DFT results

Crystal, Space group, Case, Functional, Result, experiment
Cu15Al4, P4/mmm, -3% biaxial strain in the (001) plane, r2SCAN, cell length a 3.514 Å; cell parameter along the c axis 18.54 Å; calculated density 7.698 g/cm³; mean NN distance 2.469 Å; minimum first-shell distance around Cu 2.425 Å; longest center-to-vertex distance in the Cu coordination polyhedron 2.601 Å, -
BaCaTi2O6, "P4mm, no. 99", +1.5% biaxial strain parallel to (001), PBE, cell length a 3.950 Å; cell parameter along the c axis 8.191 Å; calculated density 4.797 g/cm³; mean NN distance 2.051 Å; minimum first-shell distance around Ba 2.783 Å; longest center-to-vertex distance in the Ba coordination polyhedron 2.808 Å, -
Al2PSb, R3m, at 1 GPa, PBE, cell length a 4.117 Å; cell parameter along the c axis 20.29 Å; calculated density 3.457 g/cm³; mean NN distance 2.456 Å; minimum first-shell distance around Sb 2.595 Å; longest center-to-vertex distance in the Sb coordination polyhedron 2.662 Å, -
Sn2SSe3, "P-3m1, no. 164", under 1.5 GPa pressure, r2SCAN+D3(BJ), cell length a 3.763 Å; cell parameter along the c axis 23.75 Å; calculated density 5.775 g/cm³; mean NN distance 2.659 Å; minimum first-shell distance around S 2.598 Å; longest center-to-vertex distance in the S coordination polyhedron 2.598 Å, -
Cd4SSeTe2, R3m, +3% biaxial strain in the (0001) plane, PBE, cell length a 4.621 Å; cell parameter along the c axis 42.99 Å; calculated density 5.112 g/cm³; mean NN distance 2.724 Å; minimum first-shell distance around Te 2.847 Å; longest center-to-vertex distance in the Te coordination polyhedron 2.861 Å, -
Mg4ZnO5, "R-3m, no. 166", under uniaxial strain of -1.5% in the [0001] direction, PBEsol, cell length a 2.997 Å; cell parameter along the c axis 35.97 Å; calculated density 4.318 g/cm³; mean NN distance 2.100 Å; minimum first-shell distance around O 2.087 Å; longest center-to-vertex distance in the O coordination polyhedron 2.128 Å, -
δ-MoN, "P63mc, no. 186", -0.75% biaxial strain parallel to (0001), r2SCAN, cell length a 5.706 Å; cell parameter along the c axis 5.665 Å; calculated density 9.145 g/cm³; mean NN distance 2.140 Å; minimum first-shell distance around Mo 2.124 Å; longest center-to-vertex distance in the Mo coordination polyhedron 2.220 Å, "unstrained MoN (hexagonal, P63mc): a = 5.725, c = 5.608 Å (superstructure cell with doubled axes); unstrained MoN (phase not stated): density 9180 kg/m³"
Sb4OSe4Te, Cm, -1% biaxial strain in the (100) plane, PBE+D3(BJ), cell length a 19.89 Å; lattice parameter b 3.928 Å; cell parameter along the c axis 6.739 Å; calculated density 6.023 g/cm³; mean NN distance 2.635 Å; minimum first-shell distance around Te 2.932 Å, -
SrBiO2I, "Cmcm, no. 63", -, PBEsol, cell length a 5.850 Å; lattice parameter b 13.40 Å; cell parameter along the c axis 5.737 Å; calculated density 6.728 g/cm³; mean NN distance 2.528 Å; minimum first-shell distance around Sr 2.466 Å, "a = 5.872, b = 13.534, c = 5.736 Å (diffraction, on the paper's own axes)"
InAlP2, "P3m1, no. 156", -, r2SCAN, cell length a 4.007 Å; cell parameter along the c axis 6.608 Å; calculated density 3.682 g/cm³; mean NN distance 2.415 Å, -
MnB4, Pnnm, no spin, PBE, cell length a 4.631 Å; lattice parameter b 5.355 Å; cell parameter along the c axis 2.921 Å; calculated density 4.502 g/cm³; mean NN distance 1.777 Å, MnB4 (monoclinic): density 4.45 g/cm³ (theoretical density)
GaAlAsSb, "R3m, no. 160", -0.8% biaxial strain parallel to (0001), PBE, cell length a 4.213 Å; cell parameter along the c axis 20.85 Å; calculated density 4.562 g/cm³; mean NN distance 2.537 Å; minimum first-shell distance around Sb 2.629 Å; longest center-to-vertex distance in the Sb coordination polyhedron 2.684 Å, -
TiO2, "Pnma, no. 62", -, PBE, cell length a 5.974 Å; lattice parameter b 3.772 Å; cell parameter along the c axis 9.076 Å; calculated density 2.594 g/cm³; mean NN distance 1.843 Å; minimum distance from Ti to any other atom 1.787 Å, TiO2 (phase not stated): density 4.26 g/cm³
Pb2SiGe3, Cm, +2.4% uniaxial strain along [001], PBEsol, cell length a 14.17 Å; lattice parameter b 4.228 Å; cell parameter along the c axis 6.224 Å; calculated density 6.541 g/cm³; mean NN distance 2.531 Å; minimum first-shell distance around Ge 2.415 Å, -
NbAs, "I41md, no. 109", -, PBEsol, cell length a 3.440 Å; cell parameter along the c axis 11.60 Å; calculated density 8.124 g/cm³; mean NN distance 2.603 Å; minimum first-shell distance around Nb 2.603 Å; longest center-to-vertex distance in the Nb coordination polyhedron 2.609 Å, "a = 3.449, c = 11.665 Å, density 7.93 g/cm³ (tetragonal)"
face-centered cubic Mg, -, -, PBEsol, cell length a 4.491 Å; calculated density 1.782 g/cm³; mean NN distance 3.176 Å, Mg (phase not stated): density 1.74 g/cm³ (hexagonal)